At the optB86b-vdW level, the (0001) surface of PdAu2Te6 (space group P-31m) shows a work function Φ of 5.0 eV.

According to r²SCAN, the (011) surface of orthorhombic CrNi$_2$S$_4$ (space group Imma, no. 74) has a work function Φ of 5.7 eV.

According to r²SCAN+rVV10, the (001) surface of tetragonal HfGeTe (space group P4/nmm, no. 129) has a work function Φ of 4.7 eV.

According to RPBE, the (321) surface of bcc Co has a work function Φ of 4.5 eV. Experimentally, Co (P63/mmc) has a work function of 5 eV (UPS).

According to r²SCAN+rVV10, the (0001) surface of Sb4As3 (space group R-3m) has a work function Φ of 4.2 eV.

According to r²SCAN, the (110) surface of tetragonal Hf$_3$Te (space group I-4, no. 82) has a work function Φ of 3.9 eV.

According to r²SCAN, the (110) surface of tetragonal Fe$_4$CaB$_4$ (space group P4$_2$/n, no. 86) has a work function Φ of 2.7 eV.

At the r²SCAN+rVV10 level, the (012) surface of orthorhombic IrTaSi (space group Pnma, no. 62) shows a work function Φ of 4.6 eV.

At the r²SCAN level, the (331) surface of Co2AlGe (space group Fm-3m) shows a work function Φ of 4.5 eV.

According to r²SCAN, the (211) surface of cubic OsTcV$_2$ (space group Fm-3m, no. 225) has a work function Φ of 4.1 eV.

At the r²SCAN+rVV10 level, the (010) surface of orthorhombic La$_5$Sb$_4$Br (space group Immm, no. 71) shows a work function Φ of 3.1 eV.

According to r²SCAN, the (0001) surface of trigonal Ta$_6$CN$_2$ (space group P-31m, no. 162) has a work function Φ of 4.8 eV.

At the r²SCAN level, the (321) surface of cubic ZnTi$_6$Sb (space group Pm-3, no. 200) shows a work function Φ of 3.6 eV.

At the r²SCAN+rVV10 level, the (11-23) surface of Mg2RhCu3 (space group R-3m) shows a work function Φ of 4.2 eV.

At the r²SCAN level, the (332) surface of MnFe8 (space group I4/mmm) shows a work function Φ of 4.1 eV.

According to r²SCAN, the (170) surface of La3Pd3Al (space group Cmcm) has a work function Φ of 3.0 eV.